Simulation summary

When ScNi2Sn (Fm-3m) is measured, the volume is 15.10 Å³/atom (diffraction). We ran DFT-r2SCAN on hexagonal ScNi2Sn (space group No. 194) and found that its average volume per atom is 15.4 Å^3/atom.
We ran DFT-r2SCAN on tetragonal TaRuPd2 (space group No. 123) and found that its average volume per atom is 14.9 Å^3/atom.
When C17H10BrNO3 (space group P-1) is calculated with r2SCAN+rVV10, the average volume per atom is 10.2 Å^3/atom.
We ran DFT-r2SCAN on trigonal BaBePH (space group No. 156) and found that its average volume per atom is 17.4 Å^3/atom.
We ran DFT-r2SCAN on rhombohedral Nb2V3Mo2 (space group No. 166) and found that its average volume per atom is 15.4 Å^3/atom.
We ran DFT-r2SCAN on tetragonal V4CoRu5 (space group No. 123) and found that its average volume per atom is 13.3 Å^3/atom.
We ran DFT-r2SCAN on orthorhombic SrPtIn2 (space group No. 63) and found that its average volume per atom is 24.6 Å^3/atom.
We ran r2SCAN+rVV10 on monoclinic Na6AtBr5 (space group No. 12) and found that its average volume per atom is 27.4 Å^3/atom.
We ran r2SCAN+rVV10 on triclinic C13H15ClN4O3 (space group No. 1) and found that its average volume per atom is 9.6 Å^3/atom.
We ran r2SCAN+U on monoclinic Cu2SnF8 (space group No. 12) and found that its average volume per atom is 12.4 Å^3/atom.
When MgCo6Ga5 (space group Immm) is calculated with DFT-r2SCAN, the average volume per atom is 11.9 Å^3/atom.
In the lab, C4H3Br3N2 (P-1) shows a volume of 15.91 Å³/atom (173 K, diffraction). When triclinic C4H3Br3N2 (space group No. 2) is calculated with r2SCAN+rVV10, the average volume per atom is 15.3 Å^3/atom.
We ran DFT-r2SCAN on tetragonal CaIr2Ga2 (space group No. 139) and found that its average volume per atom is 18.4 Å^3/atom.
When orthorhombic DyNiAl4 (space group No. 63) is calculated with DFT-r2SCAN, the average volume per atom is 16.9 Å^3/atom.
When monoclinic Ba4RhI4 (space group No. 12) is calculated with r2SCAN+rVV10, the average volume per atom is 43.7 Å^3/atom.
We ran DFT-r2SCAN on V2WMo (space group F-43m) and found that its average volume per atom is 14.5 Å^3/atom.
When rhombohedral LiMg2AtO6 (space group No. 146) is calculated with DFT-r2SCAN, the average volume per atom is 11.3 Å^3/atom.
We ran DFT-r2SCAN on tetragonal Rb2TlZn2F7 (space group No. 139) and found that its average volume per atom is 15.6 Å^3/atom.
We ran DFT-r2SCAN on tetragonal Ti2Ir2In (space group No. 127) and found that its average volume per atom is 16.5 Å^3/atom.
When hexagonal ScPtAs (space group No. 189) is calculated with DFT-r2SCAN, the average volume per atom is 17.2 Å^3/atom.
We ran DFT-r2SCAN on tetragonal Ba2Zn3In4Al (space group No. 115) and found that its average volume per atom is 25.7 Å^3/atom.
We ran r2SCAN+U on orthorhombic Sr2CoInO5 (space group No. 36) and found that its average volume per atom is 13.6 Å^3/atom.
When rhombohedral CsNaTlSb (space group No. 160) is calculated with r2SCAN+rVV10, the average volume per atom is 39.3 Å^3/atom.
We ran DFT-r2SCAN on monoclinic Sc4V2Ge3C3 (space group No. 15) and found that its average volume per atom is 14.6 Å^3/atom.